First-principles data

C49 HfSi2 (Cmcm) was studied in DFT-r2SCAN, where its average linear coefficient of thermal expansion (CTE) at 1000 K equals 9.9 ppm/°C and its average linear coefficient of thermal expansion (CTE) at 1300 K equals 10.0 ppm/°C.
In the lab, Cu3Sn (Cmcm) shows a linear thermal expansion coefficient of 19 10⁻⁶/K (polycrystal, 293 K, push-rod dilatometry). intermetallic Cu3Sn (P6_3/mmc) was studied in DFT-r2SCAN, where its average linear coefficient of thermal expansion (CTE) at 100 K equals 14.9 ppm/°C, its average linear coefficient of thermal expansion (CTE) at 200 K equals 18.3 ppm/°C, its average linear coefficient of thermal expansion (CTE) at 300 K equals 19.2 ppm/°C, its average linear coefficient of thermal expansion (CTE) at 400 K equals 19.5 ppm/°C, its average linear coefficient of thermal expansion (CTE) at 500 K equals 19.6 ppm/°C and its average linear coefficient of thermal expansion (CTE) at 700 K equals 19.8 ppm/°C.
YScO3 (yttrium scandium oxide) (Ibca) was studied in DFT-r2SCAN, where its average linear coefficient of thermal expansion (CTE) at 100 K equals 2.5 ppm/°C, its average linear coefficient of thermal expansion (CTE) at 200 K equals 6.0 ppm/°C, its average linear coefficient of thermal expansion (CTE) at 300 K equals 7.6 ppm/°C, its average linear coefficient of thermal expansion (CTE) at 400 K equals 8.4 ppm/°C, its average linear coefficient of thermal expansion (CTE) at 500 K equals 8.8 ppm/°C and its average linear coefficient of thermal expansion (CTE) at 700 K equals 9.2 ppm/°C.
Within r2SCAN+rVV10, AgGaTe2 (I-42d) is found to have an average linear coefficient of thermal expansion (CTE) at 1000 K of 7.8 ppm/°C and an average linear coefficient of thermal expansion (CTE) at 1300 K of 7.8 ppm/°C.